Calculated properties

| Compound | Symmetry | System | measured | Functional | Remark | Result |
|---|---|---|---|---|---|---|
| free pair of neutral boron and barium atoms | - | lowest state found, impact parameter b = 0, vs. E$_{cm}$ | - | scalar-relativistic ωB97M-V | not checked against measurements | distance of closest approach at 1000 eV 0.4158 angstrom; distance of closest approach at 3000 eV 0.2607 angstrom |
| bare W(100) | - | one impact of a neutral 25 eV He atom, incident along the normal, on a line that passes 0.77 Å from W at the top and 1.23 Å from W 1.5 Å below the top, slab at 0 K | - | r2SCAN molecular dynamics | not checked against measurements; one trajectory, not a mean | final number of broken substrate bonds 0.00 |
| loss of one H atom from adsorbed CH$_{3}$CH(CH$_{3}$)OH to the Cu(111) surface, leaving CH$_{3}$C(CH$_{3}$)OH* and H* | - | - | - | harmonic transition-state theory on RPBE//rev-vdW-DF2 | the saddle is mainly another motion than the bond's breaking | log10 of the reverse reaction rate per site in s⁻¹ at unit coverages and 300 °C 13.1; reactive sticking coefficient at 300 °C (log10) -16.4 |
| bare cobalt(0001) | - | reaction Hf(NMe2)4 → C8H23HfN4* + H* (by C-H scission; Hf(NMe2)4 = tetrakis(dimethylamido)hafnium) at a full inhibitor layer of (dimethylamino)trimethylsilane (bound by SiMe3(NMe2) → SiC5H14N* + ½ H2; 2.0 per nm²), less one molecule per cell,, slab cell with a surface area of 1.47 nm² | - | optB88-vdW//r2SCAN+rVV10 | not checked against measurements; an unconfirmed saddle | transition-state energy referenced to the reactants at infinite separation -0.70 eV; barrier height measured from the adsorbed state 0.67 eV |
| AlN(0001) with OH and H$_{2}$O coadsorbed in a 3:1 ratio and occupying all top-layer Al sites | - | band of the rock of OH2 bonded to Al (3 modes per cell), A$_{cell}$ = 1.0 nm² | - | r2SCAN+rVV10 | the slab has an unscreened polarization field; noisy force constants | intensity-weighted average harmonic wavenumber 1143 1/cm; harmonic freq. (deuterated, H → D) 835 1/cm |
| amorphous In-Ga-Zn oxide (In:Ga:Zn = 1:2:1) | - | O atom (bonded to 2 In, 1 Ga and 1 Zn; 3.13 Å from the defect) at an O vacancy (charge +2; the missing O was bonded to 1 In and 2 Ga; nearest metals In at 1.8 Å, Ga at 2.1 Å, Ga at 2.9 Å, Zn at 3.2 Å and Ga at 3.3 Å) | - | DFT (r2SCAN) | not checked against measurements; a learned potential made the glass; without the cell's charged background, about 0.2 eV higher per unit of positive charge; with the core hole its sign may differ | O 1s binding energy shift without final-state effects, relative to the O average in the defect-free film 0.12 eV; initial-state chemical shift of the O 1s XPS binding energy from the same atom's defect-free value -0.11 eV |
| bare α-Al2O3(0001) | - | ordered monolayer of the carboxylic acid C12H24O3 (R-COOH → RCOO* + H*, R = 11-hydroxyundecyl, H* on a surface anion), 3.41 molecules per nm², 2 per cell | - | optB88-vdW on rev-vdW-DF2 geometries | this kind of calculation missed its lab check; such changes were mostly too negative | ΔWF upon coating (vacuum-level offset, band bending not included) -1.33 eV |
| clean Si-Co-Si trilayer-terminated CoSi$_{2}$(111) | - | O atom (bonded to N, and to Si of the surface) of intact adsorbed NO, θ = 0.91 nm⁻² | - | r2SCAN ΔSCF on r2SCAN+rVV10 geometries | its lab check passed, but had no case like this | O 1s core-electron binding energy (CEBE) from E$_{F}$ on a scale anchored to one measured line 531.17 eV |
| Nb$_{3}$B$_{3}$C | Cmcm | lattice parameters ordered b > a > c | a = 3.265, b = 28.71, c = 3.128 Å (diffraction, on the paper's own axes) | DFT (r2SCAN) | - | lattice parameter a 3.266 angstrom; lattice parameter b 28.695 angstrom; unit-cell parameter c 3.130 angstrom |
| H on O's site in a stack of amorphous Al$_{2}$O$_{3}$ between Mo(110) electrodes with 6.2 more O per nm² | - | mixed Al/Mo site (1 Al, 3 Mo), 1.0 Å from the electrode's outermost plane at interface 1, 8.9×10¹³ cm⁻² | - | DFT (r2SCAN) | one site in one model | electrons donated by the defect to the electrode (Bader) 0.63; nearest-neighbour distance of the H atom (H–Mo) 1.89 angstrom; net Bader charge of the H atom -0.49 e |
| gas-phase ion-pair formation e⁻ + MoF5(NHtBu) → MoF4(NHtBu)⁺ + F⁻ + e⁻ | - | - | - | PBE0-D3(BJ)//ωB97X-D3(BJ) | not checked against measurements | thermodynamic threshold energy at 0 K 8.54 eV |
| B on the Al site at the 180° domain boundary on the (21$\bar{3}$0) plane in wurtzite AlN | - | array of kinks spaced 2.5 cells apart on an IDB*, wall moves as the kinks move, defect of charge 0, wall area 123 Å²/defect | - | HSE06 on r2SCAN+rVV10 geometries | not checked against measurements | defect–domain-wall binding energy (positive = attractive) 0.223 eV; defect energy offset between the two domains, magnitude 0.000 eV |